DFT results

Crystal, Symmetry, System, Functional, Remark, Result, experiment
rock-salt scandium monoantimonide, "Fm-3m, cubic", -, RPBE, -, V/N 26.4 Å³ per atom, volume = 25.05 Å³/atom (diffraction)
TaWTiRu, "F-43m, cubic", on the lattice of TaWMoRu, DFT (LDA), -, electronic density of states near the Fermi level (within about 0.2 eV) 0.557 states/eV per atom; average Fermi velocity 4.668 10⁵ m/s, -
HfNb2N3, I4/mmm, -, DFT-r2SCAN, -, ρλ along the c-axis 261.9 10⁻¹⁶ Ω m², -
Sc2SeN, "P4/mmm, tetragonal", -, DFT-r2SCAN, doubtful, electronic density of states near the Fermi level (within about 0.4 eV) 0.284 states/eV per atom, -
Mo3Ag, Pm-3n, -, DFT-r2SCAN, -, V/N 15.8 Å³ per atom, -
cubic argentous oxide, "Pn-3m, cubic", at 3 GPa, r²SCANh, -, calculated energy gap 1.03 eV, "Ag2O (Pn-3m): optical gap = 1.34 eV (roughly, from a Tauc plot that assumes an indirect gap, at an unstated temperature, by diffuse reflectance, on a powder)"
LaRu2P2, "I4/mmm, tetragonal", -, DFT-PBE, -, V/N 17.8 Å³ per atom, -
AlB2-type zirconium boride, "P6/mmm, hexagonal", -, DFT-PBEsol, -, elastic stiffness c33 453.7 GPa; elastic stiffness c44 266.2 GPa; isotropic Poisson ratio (VRH) 0.134; polycrystalline longitudinal elastic wave velocity vl 9.632 km/s; transverse acoustic velocity vT in polycrystalline form 6.262 km/s; θD^el 946.1 K, "C33 = 436.1 GPa (single crystal, 300 K), C44 = 247.5 GPa (single crystal, 300 K), Poisson's ratio = 0.15 (hexagonal), Debye temperature = 585 K (calorimetric, low temperature, acoustic modes only convention, low-temperature heat capacity)"
HfF2, "I4/mmm, tetragonal", -, MACE-MPA-0 (machine-learned potential), -, V/N 12.3 Å³ per atom, -
layered lithium cobaltate, "R-3m, rhombohedral", "+2.4% biaxial strain in the (0001) plane, other dimensions held", DFT-PBEsol, -, mean nearest-neighbour (NN) spacing 1.979 Å; distance from cobalt to the closest atom in its first coordination shell 1.930 Å; distance from cobalt to the furthest atom in its first coordination sphere 1.930 Å, -
YScAlN3, "P3m1, trigonal", -1% biaxial strain in the (0001) plane, DFT-PBEsol, -, transverse acoustic velocity vT in polycrystalline form 5.081 km/s; θD^el 753.5 K, -
VNbCS, "R3m, rhombohedral", -, DFT-r2SCAN, without LO-TO splitting, highest Γ-point phonon frequency 652 cm⁻¹, -
CaCAs2, "R-3m, rhombohedral", -, SevenNet-l3i5 (machine-learned potential), doubtful: it relaxed to a cell whose proportions differ from the given one's by over 8%, V/N 30.3 Å³ per atom, -
NbTaN2, "P-3m1, trigonal", -, MACE-MPA-0 (machine-learned potential), -, elastic stiffness c44 143.9 GPa; isotropic Poisson ratio (VRH) 0.315; polycrystalline longitudinal elastic wave velocity vl 7.319 km/s; transverse acoustic velocity vT in polycrystalline form 3.801 km/s; θD^el 571.2 K, -
K4Li4Te3S, "I4mm, tetragonal", -, DFT-PBEsol, -, calculated energy gap 2.46 eV, -
zinc-blende aluminium phosphide, "F-43m, cubic", +2% uniaxial strain along [111], HSE06@PBE, -, calculated energy gap 2.25 eV, "unstrained AlP (F-43m): band gap = 2.45 eV (300 K, indirect)"